Simulation summary

BaReO3N (P21/c) by DFT-HSE06 => theoretical Eg (direct) 5.04 eV, theoretical Eg^SOC 4.97 eV, volumetric mass density 5.85 g/cm³
Cl9Fe2Tl3 (P-3m1, #164) by r²SCAN+U+rVV10 => highest magnetic moment on any atom 3.96 Bohr magnetons, μ0M 0.00 T, energy gain of the FM state over the most stable alternative spin configuration -75.8 meV per magnetic atom
Cs2Se4Zn3 (Ibam, #72) by DFT-HSE06 => theoretical band gap Eg 3.29 eV
Ca2Pt (Pnnm, #58) by DFT-PBE => volumetric mass density 4.78 g/cm³, formation energy ΔEcp relative to the most competing phases 77 meV per atom, cohesive energy Ec 3.81 eV per atom, density of states at the Fermi energy 0.25 per eV per atom
Ho6O12W (R-3, #148) by DFT-PBE => formation energy per atom -3.35 eV per atom
AsCl7 (R3m, #160) by PBE+D3 => magnetization M 0.00 μB per atom
Ag3AsSe3 (R3c, #161) by r²SCAN+D4 => volumetric mass density 6.50 g/cm³, formation energy ΔEcp relative to the most competing phases 15 meV per atom
AgCs2F6 (Cmcm, #63) by DFT-r2SCAN (remark: the magnetic order is undecided) => magnetization M 0.11 μB per atom
BaV2O6 (barium metavanadate) (C222, #21) by DFT-r2SCAN => volumetric mass density 3.92 g/cm³, formation energy ΔEcp relative to the most competing phases -14 meV per atom, cohesive energy Ec 6.00 eV per atom
pyrite-type manganese diselenide (Pa-3, #205) by r²SCAN+rVV10 => average volume per atom 21.5 Å³ per atom; vs experiment: volume = 22.02 Å³/atom (diffraction)
B2LaOs2 (I4/mmm, #139) by DFT-r2SCAN => average volume per atom 16.4 Å³ per atom
PaF5 (I4/m) by r²SCAN+rVV10 => B0 31 GPa
Br6Mg2Th (P3m1, #156) by r²SCAN+rVV10 => volumetric mass density 5.02 g/cm³, formation energy ΔEcp relative to the most competing phases 3 meV per atom, cohesive energy Ec 3.79 eV per atom
Li2GeAs2 (Ibam) by DFT-HSE06 => theoretical band gap Eg 0.31 eV
Ag2BaSe4Sn (I222, #23) by r²SCAN+rVV10 => average volume per atom 27.8 Å³ per atom; vs experiment: volume = 27.81 Å³/atom (298 K, diffraction)
Be3Ni2Sc (P6/mmm, #191) by DFT-r2SCAN => B0 142 GPa